According to DFT-HSE06, orthorhombic ZnSiN2 in Pna21 (-1% biaxial strain in the (001) plane) has a calculated smallest direct gap of 5.257 eV.

At the DFT-HSE06 level, ordered SrSe$_{0.8}$Te$_{0.2}$ in Immm shows a calculated smallest direct gap of 2.971 eV.

According to r2SCAN+D3(BJ), the strontium nitride SrN$_6$ in Fddd has a calculated smallest direct gap of 4.176 eV.

At the HSE06+D3(BJ) level, F in I4/m shows a calculated smallest direct gap of 6.976 eV.

At the SCAN0 level, CN$_4$Si$_2$ in Aea2 ((001)-plane biaxial strain: -0.5%) shows a calculated smallest direct gap of 6.930 eV.

At the DFT-HSE06 level, chalcopyrite BCuS$_2$ ((100)-plane biaxial strain: +0.75%) shows a calculated smallest direct gap of 2.843 eV. In experiments on BCuS2 (I-42d), the optical gap is 3.61 eV (at an unstated temperature, by diffuse reflectance, on a powder).

At the revTPSS level, PbZn3O4 in P-4m2 shows a calculated smallest direct gap of 0.769 eV.

At the HISS level, AlAs$_5$BGa$_3$ in Imm2 shows a calculated smallest direct gap of 1.569 eV.

According to DFT-HSE06, KAgO2 in C2/c has a calculated smallest direct gap of 3.301 eV.

At the GLLB-SC level, wurtzite CdS in P63mc (+2.25% shear strain between [0001] and [1-100]) shows a calculated smallest direct gap of 2.361 eV. When unstrained CdS (wurtzite, P63mc) is measured, the band gap is 2.42 eV (at Γ).

At the DFT (LDA) level, SrBi2ZrO6 in R3 (at 4 GPa) shows a calculated smallest direct gap of 3.107 eV.

According to AM05, ordered Cd$_{0.75}$Hg$_{0.25}$Te in R3m (remark: doubtful: the gap is so narrow that the bands may be crossed or inverted) has a calculated smallest direct gap of 0.113 eV. Measurements on Cd0.75Hg0.25Te (alloy, F-43m) find an optical gap of 1.15 eV (film, electrodeposited as x = 0.72, annealed at 300 C with Hg loss, optical absorption).